Mn$_4$Al$_3$ [I4/mmm]
functional: PBEsol
cell volume per atom: 12 Å³ per atom

ScSb [P63/mmc]
functional: r²SCAN
cell volume per atom: 26 Å³ per atom
experimental value: ScSb (Fm-3m): volume = 25.05 Å³/atom (diffraction)

Ti$_6$CuSe$_2$ [P$\bar{6}$2m]
functional: PBEsol
cell volume per atom: 15 Å³ per atom

Hf5Ni [P2/m]
functional: SevenNet-0 (machine-learned potential)
cell volume per atom: 20 Å³ per atom